Computed values

Formula; Symmetry; System; expt.; Theory; Remark; Result
Cs₂KInBrCl₃; No. 6; -; -; HLE16; -; "orientationally averaged electronic relative permittivity ε_r,∞ 2.343; zero-frequency electronic refractive index (directional average) 1.531"
La3Te2S; P-3m1; at 4 GPa; -; SCAN+rVV10; -; DOS near E_F (about ±0.2 eV) 0.607 states/eV per atom
CoPtNi₄; No. 10; -; -; PET-OMat-S (machine-learned potential); -; maximum phonon frequency at Γ (simulation cell) 274.0 cm^-1
pyrite-type tin dioxide; No. 205; -; SnO2 (P42/mnm): volume = 11.92 Å³/atom (diffraction); PET-MAD-S 1.6 (machine-learned potential); -; atomic volume 11.0 Å3/atom
wurtzite-derived zinc silicon nitride; -; -1% biaxial strain parallel to (001); -; r2SCAN; -; atomic volume 10.1 Å3/atom
MgHg₂ZnS₄; No. 160; -; -; vdW-DF-cx; doubtful: it includes the strain energy of another functional's geometry; heat of formation -0.68 eV/atom
A15 V3Au; Pm-3n; +0.8% biaxial strain in the (110) plane; -; r2SCAN; -; "ρ_calc 10.16 g cm⁻³; ⟨d_NN⟩ 2.489 Å; shortest V nearest-neighbour distance 2.409 Å; largest V–ligand distance in the first coordination shell 2.990 Å; lattice strain Δd/d_0 of the (110) planes -0.799 %"
LiAgIn2S4; I-4; -; -; r2SCAN+D3(BJ)-ATM; -; electron effective mass m* 0.23 m₀
CuCo₂Al₃; No. 123; -; -; MS-B86bl; -; atomic volume 11.9 Å3/atom
NbNiPt; No. 15; -; -; N12; -; atomic volume 14.3 Å3/atom
CaCuP; No. 194; -; -; PBEsol; -; DOS near E_F (about ±0.2 eV) 0.152 states/eV per atom
LaLuCu₂O₂Te₂; No. 99; -; -; r2SCAN; -; hole effective mass (harmonic mean over directions) 0.425 m₀